Simulation summary

[PBE] Zr2CaBaO6 (space group Amm2) (remark: doubtful): hole eff. mass (directional harmonic avg.) = 1.880 m0
[PBE] Fe4LiNa3S8 (space group P1): net spin moment = 0.00 μB/atom
[PBEsol] rock-salt ScN (space group Fm-3m), (111) biaxial strain, ε = +2%: theoretical energy band gap = 0.00 eV [experimental value: unstrained ScN (Fm-3m): band gap 0.9 eV]
[PBEsol] NaCl-type InAs, (111) biaxial strain, ε = +1.6%: mean atomic volume = 22.9 Å³/atom [experimental value: unstrained InAs (F-43m): volume 27.79 Å³/atom (diffraction)]